In the lab, Li13Sn5 (P-3m1) shows a volume of 18.20 Å³/atom (diffraction). DFT-PBEsol gives Li13Sn5 (P-3m1) a V/N of 17.5 Å3/atom. Measurements on unstrained WSe2 (P63/mmc) find a band gap of 1.16 eV (single crystal, indirect, photocurrent spectroscopy). optB88-vdW predicts that 2H-tungsten(IV) selenide (+1.2% biaxial strain in the (0001) plane) has a calculated bandgap of 1.00 eV. PBEsol+SOC gives a sheet of SnSSe a CBM depth below vacuum of 5.31 eV. HSE06@PBE gives orthorhombic Al4PAs2Sb (Pmm2) (+2.4% uniaxial strain along [100], other dimensions held) a calculated minimum vertical band gap of 1.509 eV. In the lab, Ca3SiO5 (R3m) shows a volume of 13.10 Å³/atom (diffraction). SevenNet-l3i5 (machine-learned potential) predicts that rhombohedral alite (C3S) has a V/N of 14.0 Å3/atom. DFT-r2SCAN predicts that a two-dimensional structure of Bi3SbTe6 (+2% uniaxial strain along a shortest lattice vector, other dimensions held) has a strain energy of 2.190 meV per atom and a uniaxial membrane stress (negative in compression) of 1.101 N/m. DFT-PBE predicts that tetragonal Hf2Zr3O10 (I4/mmm) (+1% biaxial strain in the (001) plane) has an out-of-plane strain normal to (001) of -0.339 %. DFT-PBEsol gives cubic dilanthanum tricarbide (La2C3) (I-43d) (-1% uniaxial strain along [111]) (remark: doubtful: the cells may differ in a second way, such as a distortion that only some of them made, so their differences needn't come from the stated change) a DOS near E_F (about ±0.4 eV) of 0.486 states/eV per atom. PBEsol+D3(BJ) predicts that trigonal Ag2CuSb (P3m1) (at 2.5 GPa) (remark: doubtful: the k-mesh, or the interpolation on it, may be too coarse) has an average v_F of 8.785 10⁵ m/s. rigid-ion Morse (force field) gives ZrTiO4 (Cmmm) (-1.5% uniaxial strain along [001]) a strain energy of 2.833 meV per atom and a uniaxial stress σ (positive in tension) of -5.233 GPa. PBE+D3(BJ) predicts that Cu2In5 (I4/mmm) (at 8 GPa) has a DOS near E_F (about ±0.2 eV) of 0.406 states/eV per atom. DFT-PBEsol predicts that orthorhombic LaScAl2O6 (Imm2) (at 4.5 GPa) has a calculated minimum vertical band gap of 3.700 eV. DFT-PBE predicts that monoclinic Au3Ag2In2Bi3 (C2/m) has a DOS near E_F (about ±0.2 eV) of 0.427 states/eV per atom. PBE+D3(BJ) gives monoclinic Ga4GeSe8 (C2/m) a unit cell dimension a of 17.19 angstrom, a cell length b of 3.762 angstrom, a unit-cell edge length c of 12.58 angstrom, a mass density of 4.982 g/cc, a mean nearest-neighbor separation of 2.438 angstrom and a conventional-cell β of 126.3 degrees. DFT-PBEsol gives monoclinic NbSn3S6Se2 (Cm) a heat of formation of -0.52 eV atom⁻¹. optB86b-vdW+U gives tetragonal Sr2ZrNbO6 (P4/mmm) a N(E_F) of 0.258 states/eV per atom. MS2 predicts that Ge4Si (I-4m2) has a V/N of 22.3 Å3/atom. PET-MAD-S 1.6 (machine-learned potential) gives hexagonal ScBN2 (P-62m) (remark: doubtful: it includes the strain energy of another functional's geometry) a heat of formation of -1.00 eV atom⁻¹. GFN1-xTB (tight binding) predicts that rhombohedral Ge9Si (R3m) (-1.2% biaxial strain in the (0001) plane) has a strain energy of 3.127 meV per atom and an average in-plane normal stress (+ tensile, − compressive) of -1.759 GPa. WC predicts that orthorhombic silicon(IV) oxide (SiO2) (Ima2) (+0.8% biaxial strain in the (001) plane) (remark: doubtful) has a direction-averaged hole mass m_h (harmonic mean) of 4.293 m_e. DFT-PBEsol predicts that TaNb5N6 (Pmm2) (+1% biaxial strain in the (100) plane) has a strain energy of 4.193 meV per atom and an average in-plane normal stress (+ tensile, − compressive) of 7.010 GPa. GLLB-SC predicts that MgTa2O6 (P42/mnm) (at 16 GPa) has an electron band mass of 1.61 m_e. DFT-PBEsol gives triclinic AuIn2Sb2 (P-1) (+0.75% biaxial strain in the (001) plane) a unit cell dimension a of 6.550 angstrom, a cell length b of 6.604 angstrom, a unit-cell edge length c of 6.601 angstrom, a mass density of 8.972 g/cc, a mean nearest-neighbor separation of 2.860 angstrom and a min. In–1NN distance of 2.862 angstrom. DFT-PBEsol predicts that Fe2CoNi (I-4m2) has a net magnetization of 1.80 μ_B/atom.